Crystal & Symmetry & Case & Functional & Remark & Result & measured \\
\hline
tetragonal TbAgTe2 & P-421m & - & PBEsol & - & cell length a 6.962 Å; c-axis length 9.407 Å; density 7.605 g/cm³; mean nearest-neighbour (NN) spacing 2.889 Å & - \\
monoclinic Cu4Mg2SiGeS8 & Pm & - & AM05 & doubtful: it includes the strain energy of another functional's geometry & E_f -0.61 eV atom⁻¹ & - \\
triclinic Ag4Ge2S2Te3Se & P1 & - & r2SCAN & doubtful: the gap is so narrow that the bands may be inverted & hole conductivity effective mass (directional harmonic mean) 0.814 mₑ & - \\
Pt3Zn & P-6m2 & - & PET-OMat-S (machine-learned potential) & - & E_f -0.26 eV atom⁻¹ & - \\
rhombohedral BaPd2Sb & R-3m & - & PBEsol & - & product of resistivity and electron mean free path, averaged over directions 16.86 10⁻¹⁶ Ω m²; resistivity–mean free path product in the basal plane 11.47 10⁻¹⁶ Ω m²; out-of-plane (c-axis) ρλ product 284.8 10⁻¹⁶ Ω m²; ν (Hill average) 0.327; polycrystalline P-wave velocity 3.472 km s⁻¹; aggregate shear-wave velocity VS 1.761 km s⁻¹ & - \\
orthorhombic V3Mo & Cmcm & - & MACE-MPA-0 (machine-learned potential) & - & lowest ω_opt(Γ) (< 0 if imaginary) 176.6 1/cm & - \\
LuGaAl2S6 & R3m & - & PBEsol & - & Debye temperature (elastic) 272.7 K & - \\
monoclinic Sr2SnPbO6 & Cm & - & r2SCAN & - & E_f -2.11 eV atom⁻¹ & - \\
Li3BrICl & Cc & - & PBEsol+D3(BJ) & doubtful: it includes the strain energy of another functional's geometry & E_f -1.71 eV atom⁻¹ & - \\
delta-TaNO & - & - & BEEF-vdW & - & computed minimum direct band gap 2.045 eV & TaNO (C2/m): smallest direct gap = 2.59 eV (powder, optical) \\
tetragonal yttrium oxyfluoride & P4/nmm & strained +3% in shear between [110] and [001] & PET-OMat-S (machine-learned potential) & - & strain energy 1.080 meV/atom; shearing stress 0.834 GPa & - \\
Hg3BiClI2 & Pm & - & PET-MAD-S 1.6 (machine-learned potential) & without LO-TO splitting & highest optical phonon frequency at Γ 178 1/cm & - \\
trigonal VMoAs2 & P-3m1 & - & r2SCAN & - & E_f -0.40 eV atom⁻¹ & - \\
hexagonal BaAgP & P-6m2 & - & r2SCAN & - & V/N 26.2 A^3/atom & BaAgP (P63/mmc): volume = 25.76 Å³/atom (diffraction) \\
Sc3GaO & P63/mmc & - & MACE-MPA-0 (machine-learned potential) & - & V/N 16.8 A^3/atom & - \\
trigonal In2AlP2As & P-3m1 & - & MS0 & - & E_f -0.08 eV atom⁻¹ & - \\